DFT results

formula; space group; functional; compression modulus [GPa]; experiment
La2MnRh3P4; P-4m2, no. 115; r2SCAN; 136; -
NaSr3TaO6; R-3c; r2SCAN; 102; -
cubic thulium dihydride; -; r2SCAN; 95; -
TiMo5Si2; P-4m2; r2SCAN; 245; -
Y4GaGeTe2; P2/m, no. 10; r2SCAN+rVV10; 64; -
Zr2Mn3Si4; P21/c, no. 14; r2SCAN; 119; -
CaScMgPt2; I-4m2, no. 119; r2SCAN; 87; -
La2Ir2Cu; Immm, no. 71; r2SCAN; 112; -
Ca3PtAl3; C2/m, no. 12; r2SCAN; 48; -
Sn3Se4; R-3m, no. 166; r2SCAN+rVV10; 39; -
LaNiZnAl; R3m; r2SCAN; 76; -
Ba4LaRu3O12; C2/m; r2SCAN; 109; -
La3MgAlTe7; P63, no. 173; r2SCAN+rVV10; 40; -
BaV10O15; Cmce, no. 64; r2SCAN+U; 175; -
HfO2 (hafnium dioxide); Pbca, no. 61; r2SCAN; 225; bulk modulus = 220 GPa (at room temperature, by x-ray diffraction under pressure)
TiNb; P21/m, no. 11; r2SCAN; 126; -
ZrPd6Au; P4/mmm, no. 123; r2SCAN; 179; -
BaCa2RhIn; P4/mmm; r2SCAN; 38; -
YAg2BiSe4; P2/m, no. 10; r2SCAN; 61; -
C20H14MnO10; P-1, no. 2; r2SCAN+rVV10; 21; -
Fe4Al11; P-1, no. 2; r2SCAN; 135; -
CuAgAuZn; I-4m2, no. 119; r2SCAN; 132; -
CaLaNi6Pt2B2; P6/mmm, no. 191; r2SCAN; 166; -
NbMo5; Cmmm, no. 65; r2SCAN; 256; -